{"formula": "Hg₄Mg₃Se₂Te₅", "sg": "R3m", "case": "uniaxial strain ε = -0.8% along [0001]", "xc": "HSE06", "average volume per atom [Å3/atom]": 32.4}
{"formula": "PbPt₇", "sg": "Fm3̄m", "xc": "GFN1-xTB (tight binding)", "average volume per atom [Å3/atom]": 17.7}
{"formula": "AgPd₂Cr", "sg": "P4/mmm", "case": "at 16 GPa", "xc": "LDA", "average volume per atom [Å3/atom]": 13.3}
{"formula": "Pd₁₅Nb₂HfSi₃", "sg": "Cmmm", "case": "uniaxial strain ε = +1.6% along [010]", "xc": "PBEsol", "average volume per atom [Å3/atom]": 15.2}
{"formula": "Sc3AsSeS", "sg": "Imm2", "case": "-1% biaxial strain in the (001) plane", "xc": "MS-B86bl", "average volume per atom [Å3/atom]": 19.6}
{"formula": "LiMgAl4", "sg": "F-43m", "xc": "PBEsol", "average volume per atom [Å3/atom]": 18.4}
{"formula": "Ni₇Fe₂Mn₅", "sg": "P4/mmm", "xc": "r²SCAN", "average volume per atom [Å3/atom]": 12.2}
{"formula": "Pb4ZnS4Te", "sg": "I4/m", "xc": "MACE-MPA-0 (machine-learned potential)", "average volume per atom [Å3/atom]": 27.0}
{"formula": "Cu₂CaSrO₄", "sg": "I4/mmm", "xc": "r²SCAN", "average volume per atom [Å3/atom]": 12.5}
{"formula": "VUC₂", "sg": "Pnma", "case": "uniaxial strain ε = +2.25% along [001]", "xc": "PBEsol", "average volume per atom [Å3/atom]": 11.7}
{"formula": "Ir₂MgC₆", "sg": "Cmmm", "xc": "r²SCAN", "average volume per atom [Å3/atom]": 12.8}
{"formula": "WMnSe₄", "sg": "P2/c", "xc": "PET-OMat-S (machine-learned potential)", "average volume per atom [Å3/atom]": 19.3}
{"formula": "AlCu₈", "sg": "C2/m", "xc": "EAM (force field)", "average volume per atom [Å3/atom]": 12.3}
{"formula": "LiHTe", "sg": "Pmc2₁", "case": "(100) biaxial strain, ε = +0.75%", "xc": "rev-vdW-DF2", "average volume per atom [Å3/atom]": 23.0}
{"formula": "InNiIrMg", "sg": "F4̄3m", "xc": "PBEsol", "average volume per atom [Å3/atom]": 15.1}
{"formula": "Ga₄Y", "sg": "P2₁/m", "xc": "PET-OMat-S (machine-learned potential)", "average volume per atom [Å3/atom]": 20.2}
{"formula": "MgPbS₂", "sg": "P3m1", "case": "at 2 GPa", "xc": "r²SCAN", "average volume per atom [Å3/atom]": 26.9}
{"formula": "Hf₂ScN₃", "sg": "P3̄m1", "xc": "HSE06", "average volume per atom [Å3/atom]": 11.5}
{"formula": "HgCs", "sg": "P1̄", "xc": "optB88-vdW", "average volume per atom [Å3/atom]": 49.2}
{"formula": "TiHfCa₃O₇", "sg": "I4mm", "xc": "PBEsol", "average volume per atom [Å3/atom]": 12.9}
{"formula": "In₃P₂Sb", "sg": "I4/mmm", "xc": "r2SCAN-L", "average volume per atom [Å3/atom]": 23.6}
{"formula": "half-Heusler PtTbSb", "xc": "PBEsol", "average volume per atom [Å3/atom]": 23.3}
{"formula": "Cd₄ZnS₄Se", "sg": "P1", "case": "uniaxial strain ε = -1% along [010]", "xc": "Stillinger-Weber (force field)", "average volume per atom [Å3/atom]": 24.2}
{"formula": "C₆H₈N₂O₂", "sg": "P2₁/c", "case": "(001) biaxial strain, ε = -1.2%", "experiment": "unstrained C6H8N2O2 (P21/c): volume 8.64 Å³/atom (173 K, diffraction)", "xc": "HSE06+D3(BJ)", "average volume per atom [Å3/atom]": 8.6}